First-principles data

SrMgAu2Zn2 in P-3m1
functional: HSE06
density of states within about 0.2 eV of the Fermi energy: 0.370 states/eV per atom

Heusler SnCo2Sc, -1.5% biaxial strain in the (001) plane
functional: r²SCAN
remark: without LO-TO splitting
highest phonon wavenumber at q = 0 (without LO–TO splitting): 278 1/cm

trigonal Zr3Se4Te2 in P-3m1, No. 164
functional: r2SCAN+D3(BJ)
lowest optical phonon frequency at Γ (imaginary shown as negative): 20.37 1/cm

Cs2SnCl2I2 in I4/mmm, +1.6% biaxial strain in the (100) plane
functional: PET-OMAD-S+D3(BJ) (machine-learned potential)
remark: without LO-TO splitting
highest phonon wavenumber at q = 0 (without LO–TO splitting): 119 1/cm

hexagonal SnAuLa in P63mc, No. 186, +2% biaxial strain in the (0001) plane, other dimensions held
functional: LDA
remark: doubtful: the average over energy may be far from the value at the Fermi level itself, and can even change the other way
density of states within about 0.2 eV of the Fermi energy: 0.248 states/eV per atom

trigonal GaZnCsF6 in P312, No. 149, on the lattice of CsZnAlF6
functional: PBEsol
calculated minimum direct energy gap: 5.054 eV

SnCd3Te4 in I-42m
functional: LDA
formation energy: -0.21 eV per atom

monoclinic Hf3Ca2O8 in C2/m, No. 12, +2.25% shear strain between [100] and [010]
functional: r2SCAN+D3(BJ)
average high-frequency dielectric constant: 3.601
orientationally averaged refractive index in the long-wavelength limit: 1.898

tetragonal B2CS in I-42d, No. 122
functional: SevenNet-l3i5 (machine-learned potential)
shear modulus (VRH average): 136.4 GPa
VRH Young's modulus: 332.6 GPa
stiffness matrix element C11: 327.7 GPa
stiffness matrix element C12: 135.8 GPa
stiffness matrix element C13: 130.9 GPa
stiffness matrix element C33: 328.2 GPa

tetragonal Au3Zr2Ag in P4/mmm, No. 123
functional: PET-OMAD-S (machine-learned potential)
remark: without LO-TO splitting
highest phonon wavenumber at q = 0 (without LO–TO splitting): 175 1/cm

Cr3Si-type SnMo3, +1.6% biaxial strain in the (110) plane, other dimensions held
functional: HSE06
density of states within about 0.2 eV of the Fermi energy: 0.500 states/eV per atom
E(ε) − E(0): 13.81 meV atom⁻¹
avg. in-plane stress (+ = tension): 8.246 GPa

hexagonal Zn6Ti2Sc in P6/mmm, No. 191
functional: AM05
remark: doubtful: it includes the strain energy of another functional's geometry
formation energy: -0.25 eV per atom

orthorhombic AlGa3NSb3 in Pmm2, No. 25
functional: r²SCAN
remark: without LO-TO splitting
highest phonon wavenumber at q = 0 (without LO–TO splitting): 363 1/cm

beta-cristobalite SiO2 in I-42d, +1.6% biaxial strain in the (001) plane
functional: r2SCANh
volume per atom: 15.4 Å3/atom
expt.: unstrained SiO2 (P3221): volume 12.58 Å³/atom (298 K, diffraction)

tetragonal GaTaP in P4/nmm, No. 129
functional: r2SCAN+SOC
formation energy: -0.50 eV per atom

Mg4TeS3 in Cm
functional: SCAN+rVV10
calculated bandgap: 2.43 eV

antiperovskite PdCo3N
functional: HSE06
total magnetic moment per atom: 1.20 μB/atom

rhombohedral NbMgI4 in R-3m, No. 166, on the lattice of MgVI4
functional: r2SCAN+D3(BJ)
average nearest-neighbor distance: 2.907 Å
⟨d⟩ from the Nb site to its 6 NNs: 2.905 Å

monoclinic CuAuRb2Se2 in C2/m, No. 12, +2% uniaxial strain along [100]
functional: PET-MAD-S 1.6 (machine-learned potential)
volume per atom: 34.6 Å3/atom

Pt3Cu in P4/mmm
functional: HSE06
remark: doubtful: it includes the strain energy of another functional's geometry
formation energy: -0.08 eV per atom

trigonal RuHfBr6 in P-31m, No. 162
functional: rVV10
remark: doubtful
harmonic mean of the directional hole effective masses: 6.277 m₀

monoclinic Pt3TeS3Se2 in Cm, No. 8
functional: r2SCAN+D3(BJ)
density of states within about 0.2 eV of the Fermi energy: 0.116 states/eV per atom

tetragonal AlZnMg in I4mm, No. 107
functional: SCAN
volume per atom: 16.8 Å3/atom

tetragonal In2CdGeN4 in I-42m, No. 121
functional: r2SCAN+rVV10
calculated bandgap: 0.45 eV